| Crystal | Symmetry | System | experiment | Method | Result |
|---|---|---|---|---|---|
| NaIrS2 | P-3m1, trigonal | - | - | DFT (PBEsol) | volume 17.8 Å³ per atom |
| Ba2CaWO6 | C2/m, monoclinic | (0 1 0)-oriented surface, slab thickness = 11.8 Å | bulk Ba2CaWO6 (I4/m): band gap = 3.6 eV (powder, diffuse reflectance) | hybrid DFT (HSE06) | calculated lowest direct bandgap 3.958 eV |
| SnPtSe4 | P-3m1, trigonal | - | - | DFT (r2SCAN) | DOS near EF (about ±0.4 eV) 0.109 states/eV per atom |
| YScAs | P4/nmm | - | - | DFT (PBEsol) | compression modulus 86 GPa |